r2SCAN+rVV10 gives hexagonal Cs1 Dy1 S2 in P6_3/mmc (temperature: 600 K) a median free path of the heat carriers of 12 nm, a median group speed of heat-conducting phonon modes of 2.0 km s⁻¹ and a thermal-conductivity-weighted median phonon lifetime of 6.4 ps. r2SCAN gives monoclinic monostrontium ruthenate in C2/m a phonon cut-off frequency ν_max of 749 1/cm, a mean phonon frequency of 353 1/cm, a Debye temperature Θ_D based on the mean phonon frequency ⟨ω⟩ of 678 K, a largest phonon DOS gap of 51 1/cm, a zero-point vibrational energy of 65.7 meV per atom and a mass-specific isochoric heat capacity at 298 K of 0.405 kJ/(kg K). As measured, SrRuO3 (orthorhombic distorted perovskite, Pnma) has a Debye temperature of 368 K (ceramic, calorimetric, thermal relaxation calorimetry). HSE06 + SOC gives holes in Mg2Cd3Se5 in I-4m2 a thermoelectric power (TEP) at 600 K with doping of 1e+18 per cubic centimetre of 627 uV/K, a thermoelectric power (TEP) at 600 K with doping of 1e+19 per cubic centimetre of 430 uV/K, a thermoelectric power (TEP) at 600 K with doping of 1e+20 per cubic centimetre of 242 uV/K and a thermoelectric power (TEP) at 600 K with doping of 1e+21 per cubic centimetre of 94 uV/K. r2SCAN+rVV10 gives orthorhombic silicon(II) sulfide in Cmc2_1 (temperature: 600 K) a median heat-carrier speed in the least thermally conductive direction of 1.9 km s⁻¹ and a median phonon scattering time for heat-carrying modes in the direction of poorest heat conduction of 17 ps.